Relaxed structures from a DFT study of Ba on Mo's site in MoSe2 (P63/mmc)

They can include metastable forms and reference structures, such as a clean host or a free molecule. Learned potentials proposed many of the starting structures, and made any amorphous part.

A periodic cell (BaMo17Se36, charge -2, net moment 2 μB), relaxed in HSE06:
54
Lattice="9.916 0 0 4.958 8.5875 0 0 0 13.0926" pbc="T T T"
Se 1.96 0.775 1.461
Se 7.969 0.786 1.472
Se 9.915 4.179 1.466
Se 4.966 0.928 1.567
Se 8.3 6.702 1.594
Se 11.545 6.704 1.573
Se 3.264 3.795 1.679
Se 6.64 3.803 1.675
Se 4.958 6.711 1.673
Mo 3.428 1.821 3.269
Mo 6.486 1.841 3.27
Ba 9.925 1.915 3.27
Mo 4.951 4.766 3.27
Mo 8.261 4.908 3.272
Mo 11.554 4.92 3.271
Mo 6.725 7.562 3.268
Mo 9.926 7.643 3.27
Mo 13.103 7.56 3.269
Se 3.264 3.794 4.861
Se 6.639 3.802 4.866
Se 4.959 6.712 4.866
Se 8.299 6.704 4.946
Se 4.965 0.926 4.972
Se 11.547 6.704 4.968
Se 1.962 0.775 5.074
Se 7.969 0.785 5.068
Se 9.914 4.177 5.079
Se 3.308 1.911 8.18
Se 6.61 1.91 8.179
Se 9.918 1.909 8.175
Se 4.958 4.772 8.17
Se 8.258 4.771 8.178
Se 11.572 4.772 8.177
Se 6.607 7.631 8.18
Se 9.914 7.634 8.178
Se 13.223 7.634 8.177
Mo 1.658 0.958 9.817
Mo 4.962 0.959 9.817
Mo 8.269 0.959 9.816
Mo 3.314 3.823 9.816
Mo 6.609 3.822 9.816
Mo 9.92 3.823 9.815
Mo 4.96 6.677 9.816
Mo 8.265 6.682 9.816
Mo 11.574 6.683 9.815
Se 3.308 1.911 11.455
Se 6.612 1.91 11.455
Se 9.917 1.91 11.457
Se 4.959 4.77 11.462
Se 8.259 4.77 11.451
Se 11.573 4.772 11.452
Se 6.608 7.63 11.453
Se 9.916 7.631 11.454
Se 13.223 7.632 11.453

A periodic cell (BaMo17Se36, charge -3, net moment 1 μB), relaxed in HSE06:
54
Lattice="9.916 0 0 4.958 8.5875 0 0 0 13.0926" pbc="T T T"
Se 1.953 0.776 1.448
Se 8.008 0.808 1.459
Se 9.913 4.179 1.45
Se 4.987 0.927 1.561
Se 8.287 6.701 1.616
Se 11.56 6.727 1.571
Se 3.238 3.779 1.69
Se 6.624 3.808 1.672
Se 4.956 6.689 1.672
Mo 3.431 1.784 3.27
Mo 6.502 1.849 3.268
Ba 9.941 1.926 3.271
Mo 4.935 4.754 3.27
Mo 8.259 4.878 3.269
Mo 11.523 4.941 3.27
Mo 6.689 7.574 3.271
Mo 13.129 7.568 3.272
Mo 9.938 7.654 3.27
Se 3.238 3.779 4.849
Se 6.625 3.807 4.865
Se 4.956 6.687 4.871
Se 8.287 6.7 4.924
Se 4.989 0.926 4.978
Se 11.56 6.726 4.969
Se 1.955 0.775 5.091
Se 8.008 0.805 5.081
Se 9.912 4.178 5.092
Se 3.308 1.91 8.178
Se 6.611 1.909 8.177
Se 9.918 1.91 8.173
Se 4.957 4.771 8.166
Se 8.257 4.77 8.176
Se 11.572 4.773 8.175
Se 6.606 7.63 8.178
Se 9.913 7.633 8.176
Se 13.224 7.635 8.174
Mo 1.658 0.957 9.816
Mo 4.963 0.958 9.817
Mo 8.27 0.96 9.816
Mo 3.314 3.823 9.816
Mo 6.607 3.821 9.816
Mo 9.92 3.823 9.815
Mo 4.959 6.676 9.816
Mo 8.263 6.681 9.816
Mo 11.573 6.684 9.815
Se 3.308 1.91 11.457
Se 6.613 1.909 11.458
Se 9.918 1.911 11.459
Se 4.958 4.77 11.465
Se 8.258 4.77 11.454
Se 11.573 4.773 11.454
Se 6.606 7.629 11.455
Se 9.915 7.631 11.456
Se 13.223 7.633 11.455

A periodic cell (BaMo17Se36, charge -4), relaxed in HSE06:
54
Lattice="9.916 0 0 4.958 8.5875 0 0 0 13.0926" pbc="T T T"
Se 7.998 0.804 1.445
Se 1.943 0.804 1.454
Se 9.93 4.145 1.456
Se 4.976 0.941 1.591
Se 8.293 6.699 1.619
Se 11.567 6.706 1.597
Se 3.295 3.811 1.684
Se 6.641 3.817 1.668
Se 4.972 6.709 1.674
Mo 3.407 1.839 3.273
Mo 6.521 1.864 3.269
Ba 9.913 1.901 3.273
Mo 4.974 4.781 3.272
Mo 8.28 4.871 3.27
Mo 11.559 4.89 3.272
Mo 6.705 7.593 3.275
Mo 9.934 7.645 3.272
Mo 13.142 7.577 3.276
Se 3.295 3.811 4.861
Se 6.643 3.815 4.87
Se 4.973 6.706 4.878
Se 8.294 6.696 4.926
Se 11.565 6.702 4.949
Se 4.978 0.94 4.953
Se 1.944 0.802 5.093
Se 7.997 0.8 5.102
Se 9.931 4.144 5.089
Se 3.321 1.918 8.177
Se 6.624 1.917 8.177
Se 9.932 1.918 8.174
Se 4.972 4.781 8.165
Se 8.271 4.779 8.176
Se 11.586 4.78 8.175
Se 6.62 7.638 8.177
Se 9.927 7.641 8.176
Se 13.237 7.644 8.173
Mo 1.672 0.964 9.819
Mo 4.975 0.967 9.82
Mo 8.283 0.967 9.819
Mo 3.328 3.831 9.819
Mo 6.621 3.829 9.819
Mo 9.933 3.832 9.819
Mo 4.973 6.684 9.819
Mo 8.275 6.688 9.819
Mo 11.588 6.69 9.817
Se 3.321 1.918 11.464
Se 6.626 1.916 11.465
Se 9.932 1.918 11.464
Se 4.973 4.779 11.472
Se 8.271 4.778 11.46
Se 11.586 4.78 11.46
Se 6.621 7.638 11.462
Se 9.929 7.639 11.462
Se 13.236 7.641 11.46

A periodic cell (BaMo17Se36, charge -2), relaxed in HSE06:
54
Lattice="9.916 0 0 4.958 8.5875 0 0 0 13.0926" pbc="T T T"
Se 1.98 0.772 1.462
Se 7.995 0.8 1.479
Se 4.995 0.922 1.516
Se 9.925 4.209 1.459
Se 11.556 6.741 1.533
Se 8.294 6.706 1.632
Se 3.198 3.76 1.675
Se 6.631 3.804 1.683
Se 4.951 6.681 1.685
Mo 3.502 1.791 3.269
Mo 6.448 1.825 3.269
Ba 9.954 1.936 3.271
Mo 4.9 4.721 3.27
Mo 8.269 4.875 3.27
Mo 11.557 4.991 3.27
Mo 13.084 7.541 3.271
Mo 6.69 7.577 3.27
Mo 9.955 7.668 3.27
Se 3.197 3.759 4.864
Se 6.631 3.803 4.855
Se 4.951 6.681 4.857
Se 8.294 6.705 4.908
Se 4.995 0.922 5.023
Se 11.556 6.74 5.008
Se 1.982 0.771 5.077
Se 7.995 0.798 5.062
Se 9.925 4.208 5.083
Se 3.308 1.91 8.181
Se 6.611 1.909 8.179
Se 9.917 1.91 8.174
Se 4.958 4.771 8.169
Se 8.257 4.77 8.179
Se 11.573 4.773 8.179
Se 6.606 7.629 8.179
Se 9.912 7.633 8.179
Se 13.225 7.635 8.176
Mo 1.657 0.957 9.816
Mo 4.963 0.958 9.818
Mo 8.27 0.96 9.816
Mo 3.314 3.823 9.816
Mo 6.607 3.821 9.816
Mo 9.92 3.822 9.815
Mo 4.959 6.675 9.816
Mo 8.263 6.681 9.816
Mo 11.573 6.684 9.814
Se 3.307 1.91 11.453
Se 6.613 1.909 11.455
Se 9.917 1.91 11.457
Se 4.958 4.77 11.463
Se 8.257 4.769 11.451
Se 11.573 4.773 11.45
Se 6.605 7.629 11.453
Se 9.914 7.63 11.453
Se 13.224 7.633 11.453

A periodic cell (BaMo17Se36, charge -2), relaxed in HSE06 with forces of up to 0.12 eV/Å left:
54
Lattice="9.916 0 0 4.958 8.5875 0 0 0 13.0926" pbc="T T T"
Se 1.939 0.775 1.458
Se 7.991 0.792 1.472
Se 9.921 4.194 1.463
Se 4.965 0.93 1.559
Se 8.288 6.716 1.608
Se 11.556 6.727 1.57
Se 3.242 3.79 1.679
Se 6.653 3.795 1.677
Se 4.956 6.677 1.669
Mo 3.423 1.804 3.269
Mo 6.493 1.819 3.269
Ba 9.933 1.931 3.269
Mo 4.946 4.744 3.27
Mo 8.287 4.909 3.271
Mo 11.544 4.941 3.271
Mo 6.689 7.563 3.269
Mo 13.127 7.555 3.27
Mo 9.931 7.658 3.27
Se 3.242 3.79 4.86
Se 6.652 3.793 4.862
Se 4.957 6.677 4.872
Se 8.288 6.716 4.932
Se 4.966 0.929 4.981
Se 11.557 6.726 4.971
Se 1.941 0.775 5.078
Se 7.992 0.792 5.068
Se 9.921 4.192 5.08
Se 3.307 1.911 8.18
Se 6.611 1.91 8.179
Se 9.918 1.91 8.175
Se 4.958 4.77 8.169
Se 8.258 4.771 8.179
Se 11.573 4.773 8.178
Se 6.607 7.63 8.18
Se 9.914 7.634 8.179
Se 13.225 7.634 8.177
Mo 1.657 0.957 9.816
Mo 4.961 0.959 9.817
Mo 8.269 0.959 9.816
Mo 3.313 3.822 9.816
Mo 6.608 3.821 9.816
Mo 9.92 3.823 9.815
Mo 4.96 6.675 9.816
Mo 8.263 6.681 9.816
Mo 11.574 6.683 9.815
Se 3.307 1.91 11.455
Se 6.612 1.909 11.455
Se 9.918 1.911 11.457
Se 4.959 4.769 11.462
Se 8.259 4.77 11.451
Se 11.574 4.773 11.451
Se 6.607 7.63 11.453
Se 9.915 7.632 11.453
Se 13.224 7.632 11.452

A periodic cell (BaMo17Se36, net moment 2 μB), relaxed in HSE06:
54
Lattice="9.916 0 0 4.958 8.5875 0 0 0 13.0926" pbc="T T T"
Se 2.169 0.648 1.424
Se 7.804 0.689 1.429
Se 9.91 4.434 1.426
Se 4.986 0.93 1.589
Se 8.311 6.715 1.619
Se 11.554 6.728 1.596
Se 3.215 3.765 1.719
Se 6.62 3.798 1.712
Se 4.943 6.687 1.72
Ba 9.944 1.933 2.763
Mo 3.464 1.795 3.339
Mo 6.481 1.838 3.324
Mo 4.918 4.735 3.326
Mo 8.24 4.898 3.303
Mo 11.551 4.96 3.333
Mo 6.708 7.55 3.305
Mo 13.096 7.559 3.322
Mo 9.939 7.654 3.318
Se 8.165 0.895 4.941
Se 3.229 3.777 4.928
Se 6.635 3.804 4.92
Se 4.955 6.695 4.918
Se 1.813 0.86 4.953
Se 9.914 4.014 4.959
Se 8.293 6.699 4.995
Se 11.554 6.729 5.047
Se 4.995 0.919 5.056
Se 3.304 1.906 8.181
Se 6.615 1.907 8.181
Se 9.916 1.909 8.186
Se 4.956 4.77 8.17
Se 8.264 4.769 8.181
Se 11.566 4.77 8.18
Se 6.609 7.636 8.182
Se 9.915 7.633 8.183
Se 13.222 7.638 8.181
Mo 1.657 0.958 9.823
Mo 4.963 0.958 9.816
Mo 8.27 0.96 9.823
Mo 3.312 3.822 9.811
Mo 6.609 3.821 9.812
Mo 9.92 3.822 9.822
Mo 4.961 6.677 9.811
Mo 8.266 6.682 9.816
Mo 11.573 6.683 9.815
Se 3.312 1.914 11.448
Se 6.607 1.914 11.45
Se 8.252 4.771 11.448
Se 11.578 4.774 11.447
Se 6.605 7.623 11.448
Se 13.225 7.626 11.448
Se 9.917 1.91 11.464
Se 4.957 4.769 11.453
Se 9.916 7.631 11.451

A periodic cell (BaMo17Se36, charge -1, net moment 3 μB), relaxed in HSE06 with forces of up to 0.13 eV/Å left:
54
Lattice="9.916 0 0 4.958 8.5875 0 0 0 13.0926" pbc="T T T"
Se 2.103 0.714 1.425
Se 7.842 0.714 1.411
Se 9.933 4.328 1.437
Se 4.979 0.932 1.623
Se 8.306 6.708 1.642
Se 11.559 6.716 1.626
Se 3.288 3.806 1.697
Se 6.646 3.803 1.706
Se 4.963 6.722 1.713
Ba 9.912 1.897 2.926
Mo 3.42 1.837 3.31
Mo 6.512 1.841 3.313
Mo 4.961 4.769 3.311
Mo 8.28 4.891 3.305
Mo 11.566 4.904 3.309
Mo 6.728 7.585 3.307
Mo 9.934 7.645 3.316
Mo 13.112 7.58 3.316
Se 3.285 3.805 4.912
Se 6.649 3.809 4.912
Se 4.971 6.716 4.912
Se 1.849 0.85 5.001
Se 4.976 0.937 5.008
Se 8.105 0.86 5.006
Se 9.927 4.039 4.999
Se 8.3 6.698 4.986
Se 11.56 6.7 5.008
Se 3.318 1.915 8.18
Se 6.627 1.915 8.18
Se 9.931 1.917 8.183
Se 4.97 4.779 8.169
Se 8.277 4.778 8.179
Se 11.581 4.779 8.178
Se 6.624 7.644 8.181
Se 9.928 7.641 8.181
Se 13.234 7.645 8.179
Mo 1.671 0.966 9.822
Mo 4.976 0.966 9.816
Mo 8.283 0.967 9.821
Mo 3.326 3.83 9.812
Mo 6.623 3.83 9.812
Mo 9.934 3.83 9.82
Mo 4.974 6.686 9.812
Mo 8.279 6.69 9.816
Mo 11.586 6.691 9.816
Se 8.268 4.779 11.449
Se 11.59 4.781 11.45
Se 13.238 7.635 11.45
Se 3.325 1.921 11.451
Se 6.621 1.922 11.451
Se 9.931 1.918 11.462
Se 4.971 4.779 11.455
Se 6.62 7.633 11.45
Se 9.929 7.64 11.454

A periodic cell (BaMo17Se36, charge +2), relaxed in DD-RSH-CAM with forces of up to 0.15 eV/Å left:
54
Lattice="9.916 0 0 4.958 8.5875 0 0 0 13.0926" pbc="T T T"
Se 2.276 0.528 1.443
Se 7.738 0.649 1.416
Se 9.857 4.571 1.471
Se 8.332 6.729 1.524
Se 4.993 0.939 1.619
Se 11.569 6.723 1.622
Se 3.205 3.755 1.737
Se 6.603 3.793 1.737
Se 4.933 6.668 1.738
Ba 9.983 1.943 2.501
Mo 8.183 4.944 3.345
Mo 6.712 7.48 3.34
Mo 9.919 7.638 3.34
Mo 3.447 1.794 3.384
Mo 6.505 1.845 3.359
Mo 4.913 4.731 3.367
Mo 11.545 4.948 3.381
Mo 13.119 7.568 3.354
Se 1.751 0.864 4.898
Se 8.255 0.946 4.864
Se 9.886 3.951 4.901
Se 3.217 3.767 4.981
Se 6.637 3.798 4.969
Se 4.955 6.698 4.966
Se 4.995 0.915 5.069
Se 8.291 6.702 5.073
Se 11.554 6.732 5.065
Se 4.952 4.765 8.143
Se 3.3 1.901 8.154
Se 6.616 1.9 8.154
Se 9.915 1.908 8.164
Se 8.268 4.763 8.153
Se 11.56 4.766 8.153
Se 6.609 7.643 8.157
Se 9.918 7.637 8.159
Se 13.217 7.641 8.155
Mo 1.655 0.961 9.798
Mo 4.965 0.962 9.785
Mo 8.271 0.958 9.797
Mo 3.311 3.819 9.78
Mo 6.609 3.819 9.777
Mo 9.919 3.822 9.796
Mo 4.962 6.678 9.775
Mo 8.268 6.679 9.78
Mo 11.573 6.681 9.783
Se 3.312 1.915 11.421
Se 6.606 1.916 11.42
Se 9.917 1.909 11.443
Se 4.957 4.767 11.419
Se 8.249 4.772 11.415
Se 11.576 4.773 11.419
Se 6.605 7.619 11.414
Se 9.916 7.63 11.418
Se 13.226 7.621 11.418

A periodic cell (BaMo17Se36, charge +1, net moment 1 μB), relaxed in DD-RSH-CAM:
54
Lattice="9.916 0 0 4.958 8.5875 0 0 0 13.0926" pbc="T T T"
Se 7.672 0.61 1.415
Se 2.23 0.656 1.443
Se 9.952 4.477 1.458
Se 4.96 0.929 1.597
Se 8.305 6.705 1.648
Se 11.541 6.705 1.593
Se 3.279 3.8 1.714
Se 6.649 3.784 1.747
Se 4.948 6.72 1.75
Ba 9.881 1.892 2.582
Mo 8.271 4.907 3.337
Mo 6.731 7.57 3.332
Mo 9.927 7.641 3.343
Mo 6.448 1.825 3.366
Mo 3.446 1.861 3.361
Mo 4.936 4.748 3.364
Mo 11.605 4.916 3.359
Mo 13.069 7.53 3.36
Se 1.742 0.902 4.911
Se 8.146 0.883 4.917
Se 9.92 3.931 4.918
Se 3.27 3.796 4.986
Se 6.661 3.796 4.955
Se 4.965 6.726 4.951
Se 8.298 6.701 5.036
Se 4.941 0.922 5.082
Se 11.532 6.682 5.081
Se 3.301 1.906 8.179
Se 6.615 1.905 8.176
Se 9.916 1.909 8.185
Se 4.959 4.771 8.166
Se 8.268 4.768 8.177
Se 11.564 4.768 8.179
Se 6.611 7.64 8.179
Se 9.918 7.636 8.18
Se 13.221 7.639 8.176
Mo 1.656 0.961 9.823
Mo 4.965 0.961 9.811
Mo 8.27 0.96 9.82
Mo 3.315 3.823 9.807
Mo 6.612 3.823 9.806
Mo 9.921 3.821 9.822
Mo 4.964 6.679 9.805
Mo 8.268 6.683 9.809
Mo 11.574 6.683 9.81
Se 3.313 1.916 11.445
Se 6.607 1.917 11.444
Se 4.96 4.771 11.448
Se 8.252 4.774 11.444
Se 11.58 4.774 11.443
Se 6.608 7.622 11.444
Se 9.916 7.632 11.446
Se 13.226 7.624 11.442
Se 9.915 1.909 11.466

A periodic cell (BaMo17Se36), relaxed in DD-RSH-CAM with forces of up to 0.11 eV/Å left:
54
Lattice="9.916 0 0 4.958 8.5875 0 0 0 13.0926" pbc="T T T"
Se 2.192 0.684 1.422
Se 7.739 0.663 1.393
Se 9.947 4.408 1.435
Se 4.978 0.935 1.597
Se 8.327 6.709 1.645
Se 11.551 6.708 1.617
Se 3.27 3.799 1.716
Se 6.66 3.802 1.735
Se 4.961 6.733 1.741
Ba 9.909 1.893 2.742
Mo 6.452 1.841 3.35
Mo 3.482 1.862 3.346
Mo 4.946 4.756 3.347
Mo 8.279 4.928 3.318
Mo 11.606 4.928 3.343
Mo 13.073 7.547 3.345
Mo 6.765 7.565 3.311
Mo 9.938 7.654 3.338
Se 1.815 0.874 4.932
Se 8.112 0.868 4.948
Se 6.67 3.809 4.932
Se 9.924 3.98 4.944
Se 4.979 6.736 4.925
Se 3.275 3.801 4.958
Se 8.316 6.706 5.031
Se 4.961 0.936 5.081
Se 11.542 6.687 5.065
Se 3.316 1.915 8.178
Se 6.626 1.914 8.175
Se 9.93 1.917 8.18
Se 4.971 4.779 8.165
Se 8.279 4.776 8.176
Se 11.578 4.776 8.177
Se 6.623 7.645 8.177
Se 9.931 7.644 8.179
Se 13.233 7.645 8.174
Mo 1.669 0.967 9.82
Mo 4.977 0.968 9.813
Mo 8.283 0.967 9.817
Mo 3.327 3.83 9.807
Mo 6.623 3.831 9.806
Mo 9.934 3.828 9.819
Mo 4.975 6.686 9.806
Mo 8.28 6.691 9.809
Mo 11.587 6.69 9.811
Se 3.324 1.923 11.446
Se 6.621 1.924 11.444
Se 8.266 4.78 11.444
Se 11.592 4.78 11.444
Se 6.62 7.63 11.444
Se 9.93 7.639 11.448
Se 13.239 7.633 11.443
Se 9.928 1.917 11.461
Se 4.973 4.779 11.45

A periodic cell (BaMo17Se36, charge -1, net moment 1 μB), relaxed in DD-RSH-CAM with forces of up to 0.13 eV/Å left:
54
Lattice="9.916 0 0 4.958 8.5875 0 0 0 13.0926" pbc="T T T"
Se 2.112 0.707 1.413
Se 7.856 0.721 1.418
Se 9.933 4.344 1.415
Se 4.981 0.933 1.588
Se 11.554 6.72 1.603
Se 3.246 3.786 1.702
Se 6.648 3.803 1.708
Se 4.959 6.706 1.713
Se 8.315 6.712 1.651
Ba 9.943 1.924 2.942
Mo 3.461 1.829 3.322
Mo 6.485 1.834 3.314
Mo 4.937 4.745 3.312
Mo 8.278 4.895 3.3
Mo 11.574 4.935 3.318
Mo 6.728 7.577 3.298
Mo 13.093 7.567 3.312
Mo 9.945 7.661 3.317
Se 3.261 3.794 4.923
Se 6.654 3.808 4.905
Se 4.968 6.707 4.902
Se 1.87 0.842 5.007
Se 4.989 0.936 5.047
Se 8.101 0.857 5
Se 9.931 4.066 5.015
Se 8.303 6.703 4.981
Se 11.561 6.718 5.033
Se 3.318 1.915 8.179
Se 6.626 1.915 8.179
Se 9.93 1.917 8.18
Se 4.97 4.779 8.167
Se 8.275 4.777 8.178
Se 11.58 4.778 8.177
Se 6.621 7.642 8.179
Se 9.927 7.641 8.181
Se 13.235 7.644 8.177
Mo 1.669 0.966 9.82
Mo 4.976 0.966 9.816
Mo 8.283 0.967 9.819
Mo 3.327 3.83 9.811
Mo 6.622 3.83 9.811
Mo 9.933 3.829 9.819
Mo 4.974 6.684 9.811
Mo 8.277 6.689 9.815
Mo 11.586 6.691 9.815
Se 8.266 4.778 11.449
Se 11.591 4.78 11.448
Se 13.237 7.635 11.45
Se 3.323 1.921 11.45
Se 6.622 1.921 11.451
Se 9.93 1.917 11.461
Se 4.971 4.778 11.457
Se 6.618 7.633 11.45
Se 9.928 7.638 11.453

A periodic cell (BaMo17Se36, charge -2, net moment 2 μB), relaxed in DD-RSH-CAM:
54
Lattice="9.916 0 0 4.958 8.5875 0 0 0 13.0926" pbc="T T T"
Se 1.963 0.774 1.456
Se 7.967 0.785 1.465
Se 9.915 4.182 1.461
Se 4.966 0.928 1.565
Se 8.3 6.702 1.593
Se 11.546 6.705 1.571
Se 3.263 3.794 1.679
Se 6.641 3.802 1.674
Se 4.957 6.712 1.673
Mo 3.428 1.82 3.269
Mo 6.487 1.838 3.27
Ba 9.925 1.914 3.269
Mo 4.95 4.766 3.27
Mo 8.263 4.907 3.272
Mo 11.552 4.921 3.271
Mo 6.726 7.564 3.268
Mo 9.926 7.643 3.27
Mo 13.102 7.561 3.269
Se 3.263 3.793 4.861
Se 6.639 3.801 4.866
Se 4.959 6.713 4.866
Se 8.299 6.704 4.947
Se 4.966 0.926 4.975
Se 11.547 6.704 4.97
Se 1.965 0.774 5.079
Se 7.968 0.784 5.074
Se 9.914 4.18 5.083
Se 3.308 1.911 8.179
Se 6.61 1.91 8.178
Se 9.918 1.909 8.174
Se 4.958 4.772 8.168
Se 8.258 4.771 8.178
Se 11.572 4.772 8.177
Se 6.607 7.631 8.18
Se 9.914 7.634 8.178
Se 13.223 7.634 8.176
Mo 1.658 0.958 9.817
Mo 4.962 0.959 9.817
Mo 8.27 0.959 9.816
Mo 3.315 3.823 9.816
Mo 6.608 3.822 9.816
Mo 9.92 3.823 9.815
Mo 4.96 6.676 9.816
Mo 8.265 6.682 9.816
Mo 11.574 6.683 9.815
Se 3.308 1.91 11.455
Se 6.612 1.909 11.456
Se 9.917 1.91 11.458
Se 4.959 4.77 11.464
Se 8.259 4.77 11.452
Se 11.573 4.772 11.452
Se 6.607 7.629 11.454
Se 9.916 7.631 11.454
Se 13.223 7.632 11.453

A periodic cell (BaMo17Se36, charge -3, net moment 1 μB), relaxed in DD-RSH-CAM:
54
Lattice="9.916 0 0 4.958 8.5875 0 0 0 13.0926" pbc="T T T"
Se 1.956 0.774 1.442
Se 9.912 4.182 1.445
Se 8.006 0.807 1.453
Se 4.987 0.926 1.558
Se 8.287 6.701 1.611
Se 11.559 6.728 1.569
Se 3.237 3.779 1.692
Se 6.626 3.806 1.672
Se 4.956 6.691 1.673
Mo 3.43 1.78 3.269
Mo 6.502 1.844 3.268
Ba 9.944 1.927 3.271
Mo 4.936 4.755 3.27
Mo 8.262 4.882 3.269
Mo 11.519 4.941 3.27
Mo 6.695 7.576 3.271
Mo 13.124 7.57 3.272
Mo 9.937 7.653 3.27
Se 3.237 3.778 4.848
Se 6.627 3.805 4.864
Se 4.956 6.69 4.871
Se 8.288 6.7 4.928
Se 4.989 0.925 4.98
Se 11.559 6.726 4.972
Se 1.958 0.773 5.097
Se 8.007 0.804 5.088
Se 9.912 4.181 5.098
Se 3.308 1.91 8.177
Se 6.611 1.909 8.176
Se 9.918 1.91 8.172
Se 4.957 4.771 8.164
Se 8.256 4.77 8.175
Se 11.572 4.773 8.175
Se 6.606 7.63 8.177
Se 9.913 7.633 8.175
Se 13.224 7.635 8.173
Mo 1.658 0.957 9.816
Mo 4.963 0.958 9.817
Mo 8.27 0.96 9.816
Mo 3.315 3.823 9.816
Mo 6.606 3.821 9.816
Mo 9.919 3.824 9.815
Mo 4.959 6.675 9.816
Mo 8.263 6.681 9.816
Mo 11.573 6.684 9.815
Se 3.308 1.91 11.457
Se 6.613 1.909 11.459
Se 9.918 1.911 11.459
Se 4.958 4.77 11.467
Se 8.257 4.769 11.454
Se 11.573 4.773 11.454
Se 6.606 7.629 11.456
Se 9.914 7.63 11.457
Se 13.223 7.633 11.455

A periodic cell (BaMo17Se36, charge -4), relaxed in DD-RSH-CAM:
54
Lattice="9.916 0 0 4.958 8.5875 0 0 0 13.0926" pbc="T T T"
Se 7.995 0.802 1.44
Se 1.947 0.802 1.45
Se 9.93 4.149 1.452
Se 4.976 0.94 1.587
Se 8.293 6.7 1.616
Se 11.566 6.707 1.594
Se 3.294 3.811 1.685
Se 6.642 3.816 1.669
Se 4.972 6.711 1.675
Mo 3.409 1.835 3.273
Mo 6.52 1.86 3.269
Ba 9.913 1.901 3.273
Mo 4.973 4.781 3.272
Mo 8.282 4.873 3.269
Mo 11.556 4.893 3.271
Mo 6.707 7.594 3.275
Mo 9.933 7.645 3.272
Mo 13.138 7.577 3.277
Se 3.294 3.81 4.859
Se 6.645 3.814 4.868
Se 4.973 6.707 4.878
Se 8.295 6.696 4.928
Se 4.979 0.939 4.956
Se 11.565 6.704 4.952
Se 1.948 0.8 5.096
Se 7.995 0.798 5.106
Se 9.931 4.149 5.092
Se 3.321 1.918 8.177
Se 6.624 1.917 8.177
Se 9.931 1.918 8.174
Se 4.972 4.781 8.163
Se 8.271 4.778 8.175
Se 11.586 4.78 8.174
Se 6.62 7.638 8.176
Se 9.927 7.641 8.175
Se 13.237 7.643 8.172
Mo 1.672 0.964 9.819
Mo 4.975 0.968 9.82
Mo 8.283 0.967 9.819
Mo 3.329 3.831 9.819
Mo 6.62 3.829 9.819
Mo 9.932 3.833 9.819
Mo 4.973 6.683 9.819
Mo 8.275 6.688 9.819
Mo 11.588 6.69 9.817
Se 3.321 1.918 11.464
Se 6.626 1.916 11.466
Se 9.931 1.918 11.464
Se 4.973 4.779 11.474
Se 8.271 4.778 11.461
Se 11.586 4.78 11.46
Se 6.621 7.637 11.463
Se 9.929 7.639 11.462
Se 13.236 7.641 11.461

A periodic cell (BaMo17Se36, charge -2), relaxed in DD-RSH-CAM:
54
Lattice="9.916 0 0 4.958 8.5875 0 0 0 13.0926" pbc="T T T"
Se 1.984 0.771 1.456
Se 7.994 0.799 1.474
Se 4.995 0.923 1.513
Se 9.926 4.212 1.454
Se 11.556 6.741 1.53
Se 8.294 6.705 1.632
Se 3.197 3.759 1.672
Se 6.631 3.803 1.683
Se 4.95 6.682 1.686
Mo 3.501 1.791 3.269
Mo 6.449 1.823 3.269
Ba 9.956 1.938 3.271
Mo 4.896 4.72 3.27
Mo 8.273 4.873 3.27
Mo 11.556 4.991 3.27
Mo 13.082 7.543 3.271
Mo 6.691 7.581 3.27
Mo 9.954 7.668 3.27
Se 3.196 3.759 4.867
Se 6.631 3.802 4.854
Se 4.95 6.681 4.857
Se 8.294 6.705 4.907
Se 4.995 0.922 5.025
Se 11.556 6.739 5.01
Se 1.986 0.77 5.082
Se 7.993 0.797 5.066
Se 9.926 4.211 5.089
Se 3.308 1.91 8.18
Se 6.611 1.909 8.179
Se 9.917 1.91 8.174
Se 4.957 4.771 8.167
Se 8.256 4.769 8.178
Se 11.573 4.772 8.178
Se 6.605 7.629 8.179
Se 9.912 7.633 8.179
Se 13.224 7.635 8.175
Mo 1.657 0.957 9.816
Mo 4.963 0.958 9.818
Mo 8.271 0.96 9.816
Mo 3.315 3.823 9.816
Mo 6.606 3.821 9.816
Mo 9.92 3.823 9.815
Mo 4.959 6.675 9.816
Mo 8.262 6.681 9.816
Mo 11.573 6.684 9.814
Se 3.307 1.91 11.454
Se 6.613 1.909 11.456
Se 9.917 1.91 11.458
Se 4.958 4.769 11.465
Se 8.256 4.769 11.452
Se 11.573 4.773 11.451
Se 6.605 7.629 11.454
Se 9.913 7.63 11.453
Se 13.223 7.633 11.453

A periodic cell (BaMo17Se36, charge -2), relaxed in DD-RSH-CAM with forces of up to 0.13 eV/Å left:
54
Lattice="9.916 0 0 4.958 8.5875 0 0 0 13.0926" pbc="T T T"
Se 1.958 0.769 1.456
Se 7.983 0.792 1.454
Se 9.917 4.182 1.47
Se 4.97 0.927 1.552
Se 8.296 6.704 1.61
Se 11.548 6.716 1.554
Se 3.249 3.788 1.668
Se 6.636 3.801 1.676
Se 4.955 6.703 1.674
Mo 3.436 1.817 3.269
Mo 6.492 1.815 3.269
Ba 9.928 1.915 3.27
Mo 4.933 4.758 3.27
Mo 8.283 4.897 3.271
Mo 11.56 4.94 3.271
Mo 6.716 7.58 3.269
Mo 13.084 7.568 3.27
Mo 9.938 7.653 3.27
Se 3.249 3.788 4.871
Se 6.635 3.799 4.861
Se 4.956 6.702 4.867
Se 8.297 6.703 4.93
Se 4.971 0.926 4.986
Se 11.549 6.715 4.986
Se 1.959 0.768 5.08
Se 7.984 0.792 5.086
Se 9.918 4.18 5.073
Se 3.308 1.911 8.18
Se 6.61 1.911 8.18
Se 9.918 1.91 8.174
Se 4.958 4.771 8.168
Se 8.258 4.771 8.178
Se 11.572 4.772 8.177
Se 6.607 7.63 8.179
Se 9.913 7.634 8.179
Se 13.225 7.634 8.177
Mo 1.658 0.957 9.817
Mo 4.962 0.959 9.817
Mo 8.269 0.959 9.816
Mo 3.314 3.823 9.816
Mo 6.608 3.822 9.816
Mo 9.92 3.823 9.815
Mo 4.96 6.675 9.816
Mo 8.264 6.681 9.816
Mo 11.573 6.683 9.815
Se 3.307 1.911 11.455
Se 6.612 1.91 11.455
Se 9.918 1.91 11.457
Se 4.959 4.77 11.464
Se 8.259 4.77 11.453
Se 11.573 4.772 11.452
Se 6.607 7.629 11.454
Se 9.915 7.631 11.453
Se 13.224 7.632 11.452
